Computed values

According to WC, ordered RbCd0.5Hg0.5F3 (Fm-3m, No. 225) has a cell volume per atom of 18.0 Å^3/atom. According to PBE, a neutral vacancy on the Hf sublattice in ordered Hf0.5Zr0.5N (P4/mmm, No. 123) (under -0.8% of biaxial strain in the (001) plane, 32-atom cell) has an electronic density of states near the Fermi level (within about 0.4 eV) of 0.285 states/eV per atom. At the MACE-MPA-0 (machine-learned potential) level, Nb2MoCN2 (P-6m2, No. 187) shows a formation enthalpy of -0.55 eV/atom. At the PBE level, Si substituting for Al (next to 8 Al and 4 Ta) in Ta3Al5 (P4/mmm) (20% Si) shows an electronic density of states near the Fermi level (within about 0.4 eV) of 0.510 states/eV per atom. At the PBEsol level, a neutral vacancy on the Si sublattice in Zn2SiO4 (I-42d, No. 122) (28-atom cell) shows an average displacement of first-nearest-neighbor atoms away from the defect site of 0.161 Å and a greatest distance moved by any host atom of 0.393 Å. At the PET-OMAD-S (machine-learned potential) level, the neutral Li interstitial in delafossite ScCuO2 (R-3m, No. 166) (28-atom cell, from the pure elements) shows a defect formation enthalpy ΔHf of -0.50 eV. At the revPBE+D3(BJ) level, the BaSi(001) surface (Cmcm, No. 63) (10.2 Å film) shows an electron work function of 2.37 eV. According to rVV10, an isolated sheet of TiS3 (P21/m, No. 11) (3 layers) has an electron affinity (EA) of 5.22 eV. At the HSE06 level, the ordered InBr0.5I0.5(010) surface (Amm2, No. 38) (11.6 Å film) shows an E_vac − E_VBM of 5.15 eV. At the LDA level, Ta2PdS6 (C2/m, No. 12) shows an electronic density of states near the Fermi level (within about 0.4 eV) of 0.154 states/eV per atom. At the PBEsol level, the (11-20) surface of GaBP2 (P3m1) (5.2 Å film) (remark: doubtful: the gap is so narrow that the bands may be crossed or inverted) shows a calculated Eg of 0.02 eV. At the PBE level, the PbSbAsO6(11-20) surface (P312, No. 149) (10.4 Å film) shows an E_vac − E_VBM of 7.20 eV. According to MACE-MPA-0 (machine-learned potential), PbCrO4 (Cmmm, No. 65) has a lowest zone-centre optic mode frequency (negative when imaginary) of 70.13 1/cm. At the SCAN level, the ordered Sc0.5Al0.5N(11-20) surface (R-3m, No. 166) (4.6 Å film) shows an E_vac − E_VBM of 3.71 eV. According to PBEsol, the (001) surface of Mg2LaNi (Cmcm) (8.2 Å film) has an average nearest-neighbor distance of 2.718 Å, a separation of the film's two opposite outermost atomic planes of 7.160 Å and a minimum nearest-neighbour distance of 2.646 Å. According to PBE, the (110) surface of SnGe (F-43m) (11.0 Å film, hydrogen-capped) has a slab thickness between the outermost non-H nuclei of 8.679 Å and a minimum interatomic distance excluding H atoms of 2.661 Å. At the optB88-vdW level, a neutral vacancy on the Sn sublattice in kesterite-type Cu2ZnSnS4 (32-atom cell, from the pure elements) (remark: doubtful: it includes the strain energy of another functional's geometry) shows a defect formation enthalpy ΔHf of 2.87 eV. At the PBEsol level, ordered ZnS0.5Te0.5 (P3m1, No. 156) shows a cell volume per atom of 23.5 Å^3/atom. At the PBEsol level, ordered Hf0.5Ti0.5O2 (I41md, No. 109) shows a unit cell dimension a of 6.658 Å, a c of 6.144 Å, a volumetric mass density of 7.082 g/cm3, an average nearest-neighbor distance of 1.965 Å and an average distance from Hf to its 6 nearest neighbors of 2.063 Å. Experimentally, Hf0.5Ti0.5O2 (Pbcn) has a density of 7.21 g/cm³. According to PET-MAD-S 1.6 (machine-learned potential), Li4AgCl5 (I4/mmm) has a Hill-averaged shear modulus GH of 17.08 GPa, an isotropic Young's modulus in the Voigt–Reuss–Hill (VRH) scheme of 44.48 GPa, a second-order elastic constant C11 of 63.12 GPa, a second-order elastic constant C12 of 27.23 GPa, a second-order elastic constant C13 of 25.00 GPa and a second-order elastic constant C33 of 57.08 GPa. According to PBEsol, an isolated sheet of WTe2 has an E_vac − E_VBM of 4.75 eV. According to PBEsol, the C54-TiSi2(001) surface (8.5 Å film) has an average nearest-neighbor distance of 2.498 Å, a separation of the film's two opposite outermost atomic planes of 6.383 Å and a minimum nearest-neighbour distance of 2.473 Å. At the MACE-MPA-0 (machine-learned potential) level, InAs (Pa-3, No. 205) shows a cell volume per atom of 27.2 Å^3/atom. Experiment gives InAs (F-43m) a volume of 27.79 Å³/atom (diffraction). According to vdW-DF-cx, a neutral O vacancy (next to 1 Cu and 1 Sn) in Cu2Cd3Sn3O8 (C2) (32-atom cell) has a calculated maximum bandgap in the neighbourhood of the Fermi energy of 0.375 eV and a calculated gap between the highest occupied and lowest unoccupied levels of 0.375 eV. At the PBEsol level, Ti3Ni3GeSi2 (P-6, No. 174) shows a formation enthalpy of -0.82 eV/atom. According to PBEsol, a Zr dopant on a Hf site in C11b Hf2Cu (under -0.8% of biaxial strain in the (001) plane, 5.56% Zr) has a unit cell dimension a of 3.109 Å, a c of 11.14 Å, a ⟨dNN⟩ (dopant site, 12-fold coordination) of 2.997 Å and a relative variation of the volume per atom of 0.051 %. At the PBEsol level, PdNi (P-6m2, No. 187) shows an incompressibility of 206 GPa. At the LDA level, an isolated sheet of ordered In0.5Ga0.5Se (R3m, No. 160) (2 layers) (remark: doubtful) shows an E_vac − E_VBM of 5.90 eV. According to optB88-vdW, La2Sn (P63/mmc, No. 194) (remark: doubtful: it includes the strain energy of another functional's geometry) has a formation enthalpy of -0.59 eV/atom. At the CHGNet 0.3.0+D3(BJ) (machine-learned potential) level, BiSbTe3 (P21/m) shows a cell volume per atom of 32.6 Å^3/atom. According to PBEsol, CoH (Fm-3m) has a magnetization M of 0.57 μB/atom. According to PBEsol, HfZrTiN3 (P3m1, No. 156) has an electronic density of states near the Fermi level (within about 0.4 eV) of 0.339 states/eV per atom.